Simulation summary

Q: What does DFT (LDA) give for sodium indium bismuth iodide (Na₂InBiI₆) in R3, #146?
A: The calculated largest energy gap near the Fermi level is 1.576 eV and the calculated occupied-unoccupied gap is 1.576 eV.

Q: What does r2SCAN+rVV10+SOC give for a neutral Sc vacancy in La-Sc-Ga compound LaSc₂Ga₂ in I4/mmm, #139 (25-atom host supercell)?
A: The density of states within about 0.4 eV of the Fermi energy is 0.929 states/eV per atom.

Task: estimate the DFT-r2SCAN result for the Fe-Co-Pt-Ni compound FeCoPtNi in R3m, #160.
Answer: magnetic moment 1.48 Bohr magnetons per atom
In experiments on Fe0.25Co0.25Ni0.25Pt0.25 (alloy, Fm-3m), the saturation moment per atom is 1.456 μB (50 K, isothermal magnetization curve).

Q: What does DFT-r2SCAN give for the (110) surface plane of Fe-Ir compound Fe₄Ir in I4/m, #87 (13.7 Å thick film) (remark: doubtful: it includes the strain energy of another functional's geometry)?
A: The surface energy σ is 2.59 J m⁻².

Task: estimate the DFT-r2SCAN result for CdHg₆S₂Te₈Zn₃ in Cm, #8.
Answer: average volume per atom 31.3 Å^3/atom

Task: estimate the HSEsol result for Nb5Au in Cmmm.
Answer: average volume per atom 17.2 Å^3/atom

Task: estimate the SCAN+rVV10 result for Cd₃Hg₂Se₂Te₃ in Cm, #8 (remark: doubtful: the gap is so narrow that the bands may be crossed or inverted).
Answer: calculated electronic band gap 0.08 eV

Task: estimate the GAM result for neutral Ti on the Zn site in Ti-Nb-Zn compound TiNbZn₄ in F4̄3m, #216 (24-atom host supercell).
Answer: density of states within about 0.4 eV of the Fermi energy 0.976 states/eV per atom

Q: What does SCAN+rVV10 give for Zn-site Hg (next to 1 Rh, 9 Ti and 4 Zn) in Ti-Rh-Zn compound Ti₃RhZn₂ in P4mm, #99 (sublattice concentration 1/8)?
A: The density of states within about 0.4 eV of the Fermi energy is 0.671 states/eV per atom.

Task: estimate the DFT-r2SCAN result for the (010) surface of HfCo6Zn5 in Cmmm (12.2 Å film) (remark: doubtful: it includes the strain energy of another functional's geometry).
Answer: surface energy σ 2.04 J m⁻²

Q: What does DFT-HSE06 give for Cs2AgCoI6 in P-3m1?
A: The electron effective mass is 1.20 mₑ.

Q: What does r2SCAN+SOC give for the (001) surface plane of zirconium molybdenum germanide (Zr₂MoGe₆) in C222, #21 (20.6 Å thick film) (remark: doubtful: it includes the strain energy of another functional's geometry)?
A: The surface energy σ is 1.48 J m⁻².